Simulation summary

At the optB88-vdW level, Sc4YAl2N7 (No. 160) (under 8 GPa pressure) (remark: doubtful: the gap is so narrow that the bands may be crossed or inverted) shows a calculated minimum direct energy gap of 1.000 eV.

At the DFT (LDA) level, GeBi2Ga2Te7 (No. 164) shows a D(E) averaged from about 0.4 eV below to about 0.4 eV above EF of 0.326 states/eV per atom.

According to DFT (PBE), Ba3HfTi2O9 (No. 99) has an average electron effective mass of 0.68 m0.

According to PET-MAD-S 1.6+D3(BJ) (machine-learned potential), chromium trioxide (No. 40) ((010) biaxial strain, ε = -0.8%) has an E(ε) − E(0) of 0.303 meV atom⁻¹ and an avg. in-plane stress (+ = tension) of -0.453 GPa.

According to MACE-MPA-0 (machine-learned potential), cubic CsHgCl3 (-0.75% strain applied along the [110] axis) has an E(ε) − E(0) of 0.165 meV atom⁻¹ and an axial stress under uniaxial loading (tensile positive) of -0.224 GPa.

At the PET-OMAD-S (machine-learned potential) level, TiCoGa5 (P4/mmm) (-1% uniaxial strain along [001]) shows an E(ε) − E(0) of 0.473 meV atom⁻¹ and an axial stress under uniaxial loading (tensile positive) of -1.052 GPa.

At the SevenNet-l3i5 (machine-learned potential) level, In2GaAlO6 (No. 8) (remark: without LO-TO splitting) shows an ω_max(Γ) of 685 cm-1.

According to SevenNet-0 (machine-learned potential), ThOs2Ge2 (No. 139) has a c44 of 15.25 GPa, a Poisson's ratio from the Hill-averaged bulk and shear moduli of 0.423, a polycrystalline longitudinal sound velocity of 3.626 km/s, a shear sound speed (polycrystalline) of 1.324 km/s and a Debye characteristic temperature from elastic data of 168.8 K.

At the SevenNet-l3i5 (machine-learned potential) level, Hf3W3Ti2C4 (No. 156) shows a ΔHf of -0.22 eV/atom.

According to vdW-DF-C09, MgSc2SiO6 (No. 187) has an average electron effective mass of 0.61 m0.

At the DFT (PBEsol) level, HfSi3O8 (C2) (remark: doubtful) shows a hole effective mass mh* harmonically averaged over directions of 2.117 m0.

According to SCAN, SrCdHf2O6 (No. 225) has a calculated E_gap of 0.26 eV.

At the SevenNet-l3i5 (machine-learned potential) level, Ag3Ni2In (P-6m2) shows a V/N of 16.5 Å^3/atom.

At the DFT (PBE) level, PbSrHf2O6 (Amm2) shows a V/N of 14.5 Å^3/atom.

At the HSE06@PBE level, CsRbPtCl6 (No. 216) shows a calculated E_gap of 3.37 eV.

According to DFT (LDA), KMgSb (No. 129) ((001) biaxial strain, ε = -3%) has an E(ε) − E(0) of 10.57 meV atom⁻¹ and an avg. in-plane stress (+ = tension) of -1.988 GPa.

According to DFT (LDA), PbBrI (No. 156) ((0001) biaxial strain, ε = +0.8%) has a calculated E_gap of 2.05 eV.

According to HSE06@PBE, GaB5N6 (No. 189) has a calculated E_gap of 5.23 eV.

At the DFT (PBEsol) level, InAl2Sb3 (P3m1) shows a unit-cell parameter a of 4.443 Å, a cell parameter along the c axis of 10.88 Å, a mass density of 4.766 g cm⁻³ and an average distance from each atom to its closest neighbor of 2.691 Å.

According to DFT (PBE), MgCrO3 (No. 221) has a calculated E_gap of 0.00 eV.

At the PET-OMat-S (machine-learned potential) level, CoAl3 (No. 123) ((001) biaxial strain, ε = +0.8%) shows a V/N of 14.4 Å^3/atom.

At the DFT (LDA) level, Ru2B3 (P63/mmc) (-1% biaxial strain in the (0001) plane) shows a D(E) averaged from about 0.2 eV below to about 0.2 eV above EF of 0.206 states/eV per atom, an E(ε) − E(0) of 3.938 meV atom⁻¹ and an avg. in-plane stress (+ = tension) of -6.940 GPa.

According to DFT (PBE), Pb2Si (No. 44) (+1.5% strain applied along the [100] axis) has a calculated E_gap of 0.00 eV.

At the optB88-vdW level, Hf2Zr3Ti3Si8 (Pmm2) shows a D(E) averaged from about 0.4 eV below to about 0.4 eV above EF of 0.509 states/eV per atom.

According to DFT (PBE), CuPt-ordered Ga2PAs (R3m) has an average electron effective mass of 0.06 m0.

At the HSE06+D3(BJ)-ATM level, SnSi2O6 (No. 5) shows a calculated E_gap of 5.24 eV.

At the DFT (PBE) level, BiPb2TaO6 (Fm-3m) shows a calculated E_gap of 0.48 eV.

At the DFT (PBE) level, TiTaC2 (P4/mmm) (remark: without LO-TO splitting) shows an ω_max(Γ) of 623 cm-1.

According to DFT (PBE), Al2MnNi (No. 123) has a V/N of 12.6 Å^3/atom.

According to PBEsol+D4, wurtzite gallium antimonide (No. 186) has a ΔHf of -0.07 eV/atom. Measurements on GaSb (zincblende, F-43m) find a formation enthalpy of -44 kJ/mol (298 K).

At the DFT (PBE) level, vanadium pentoxide (No. 25) (fixed Ta2O5 cell) shows a net magnetic moment μ of 0.00 μB/atom.

According to DFT (PBE), AgTe (No. 216) has a V/N of 31.7 Å^3/atom. Measurements on AgTe (Pnma) find a volume of 25.74 Å³/atom (diffraction).